- triclinic C18H14O2S2 (space group P-1), at a pressure of 4 GPa: HSE06+D3(BJ) computed band-gap energy 1.16 eV
- tetragonal BaAu2O2 (space group I41/amd): WC (remark: without LO-TO splitting) top zone-centre optical mode 547 cm⁻¹
- orthorhombic ordered In0.875Al0.125Sb (space group Amm2), -1% uniaxial deformation along [010]: HSE maximum distance from In to its first-shell neighbors 2.861 angstrom, mean strain normal to the load axis 0.259 %
- hexagonal U2Hf (space group P6/mmm): rMS-RPBEl density of electronic states g(E) within roughly 0.2 eV on either side of the Fermi level 1.742 states/eV per atom, ⟨v_F⟩ 2.187 10⁵ m/s
- monoclinic C4H7BrINTe2 (space group Cc): HSE (remark: doubtful) electron effective mass 3.97 mₑ
- tetragonal CuPS3 (space group P42/mnm), at a pressure of 2 GPa: r²SCAN hole effective mass (harmonic mean over directions) 1.328 mₑ
- monoclinic NbTa4PtAl2 (space group Pm): HSEsol+SOC (remark: doubtful) density of electronic states g(E) within roughly 0.2 eV on either side of the Fermi level 0.385 states/eV per atom
- tetragonal NpP2 (space group P4/nmm): LDA+SOC density of electronic states g(E) within roughly 0.2 eV on either side of the Fermi level 1.385 states/eV per atom, maximum site-projected spin moment 1.690 Bohr magnetons, maximum absolute local orbital moment 2.090 Bohr magnetons
- zinc blende Si0.5Sn0.5: LDA volume per atom 26.3 Å³/atom
- cubic Rb2RuI6 (space group Fm-3m): MACE-MPA-0 (machine-learned potential) longitudinal sound velocity v_l (polycrystalline) 1.688 km/s, transverse wave speed c_T in a polycrystalline solid 0.916 km/s, Θ_D (elastic) 87.59 K
- rhombohedral RbFeF6 (space group R-3m): HSE hole effective mass (harmonic mean over directions) 4.789 mₑ, maximum site-projected spin moment 2.732 Bohr magnetons
- monoclinic UV2O6 (space group C2/m): GGA-PBEsol volume per atom 11.6 Å³/atom
- trigonal Ge3Cl2Br4 (space group P-3m1): GLLB-SC (remark: doubtful) hole effective mass (harmonic mean over directions) 3.665 mₑ
- tetragonal Lu4Pd5In (space group P4/mmm), lattice fixed to that of Sc4Pd5In: r²SCAN elastic stiffness coefficient c33 232.7 GPa, elastic stiffness coefficient c44 59.42 GPa, ν_VRH 0.351, longitudinal sound velocity v_l (polycrystalline) 4.364 km/s, transverse wave speed c_T in a polycrystalline solid 2.093 km/s, Θ_D (elastic) 268.4 K
- monoclinic Cu2MgSiSSe3 (space group Cm): r²SCAN hole effective mass (harmonic mean over directions) 0.517 mₑ, median energy of optical excitations 5.609 eV
- HgZnSSe (space group R3m): PET-MAD-S 1.6+D3(BJ) (machine-learned potential) heat of formation -0.55 eV/atom
- rhombohedral CaZnCdWO6 (space group R3): r²SCAN (remark: doubtful: two programs disagree under PBEsol) strong-absorption onset (α = 10 μm⁻¹) 3.491 eV
- monoclinic Fe2Mn (space group C2/m), uniaxial ε_[010] = +3%, ε_⊥ = 0: HSE magnetization M 0.00 Bohr magnetons per atom
- Cu4Ag2Al9 (space group C2/m), +1.5% uniaxial strain along [010]: optB86b-vdW computed band-gap energy 0.00 eV
- tetragonal NiGeO2 (space group P4/nmm): HSE (remark: doubtful: it includes the strain energy of another functional's geometry) heat of formation -0.99 eV/atom
- tetragonal LaIrPdSb2 (space group P4/nmm), uniaxial ε_[001] = -4.5%, ε_⊥ = 0: GGA-PBEsol density of electronic states g(E) within roughly 0.2 eV on either side of the Fermi level 0.414 states/eV per atom, strain-induced change in total energy 26.92 meV/atom, uniaxial stress (tension positive) -8.798 GPa
- Sr2HfTiSe6 (space group P4mm), at 1 GPa: WC density of electronic states g(E) within roughly 0.2 eV on either side of the Fermi level 0.189 states/eV per atom
- orthorhombic YMnC2 (space group Cmcm), +−+− spin arrangement: r²SCAN (remark: doubtful) energy relative to the ferromagnetically initialized state 117.6 meV per Mn atom
- PbS (space group Cmcm): mBJ (remark: doubtful) extinction coefficient k at 589 nm 0.191
- monoclinic C12H16CdN2S8 (space group C2/m): LDA (remark: doubtful) hole effective mass (harmonic mean over directions) 2.801 mₑ
- Ag8In3Sn (space group R3m), +2% uniaxial strain along [0001]: r²SCAN lattice parameter a 5.522 angstrom, lattice constant c 27.65 angstrom, crystallographic density D_x 9.048 g/cc, average nearest-neighbor distance 2.920 angstrom, min. In–1NN distance 3.220 angstrom, maximum distance from In to its first-shell neighbors 3.461 angstrom
- triclinic C4H12Br6O4Ta2 (space group P-1): TASK (remark: doubtful) hole effective mass (harmonic mean over directions) 6.201 mₑ
- tetragonal MnReIr8 (space group P4/m), UUD spin structure: r²SCAN magnetization M 0.11 Bohr magnetons per atom
- monoclinic Co3PdNi4 (space group C2/m), under biaxial strain of -1% in the (100) plane: SevenNet-0 (machine-learned potential) volume per atom 11.4 Å³/atom
- tetragonal NaAlSiO4 (space group I-4): SevenNet-0+D3(BJ) (machine-learned potential) bulk modulus B_0 58 GPa; vs experimental value: NaAlSiO4 (calcium ferrite type, Pnma): bulk modulus = 185 GPa (third-order Birch-Murnaghan fit, K0 and K0' both refined, X-ray diffraction)
- monoclinic ordered Mg0.25Zn0.75O (space group Pm), +1.5% uniaxial deformation along [001]: GGA-PBEsol maximum distance from O to its first-shell neighbors 1.994 angstrom, mean strain normal to the load axis -0.546 %
- hexagonal BiTe (space group P63/mmc): GGA-PBEsol heat of formation 0.13 eV/atom; vs experimental value: BiTe (P-3m1): formation enthalpy = -34 kJ/mol (298 K, EMF of concentration cells)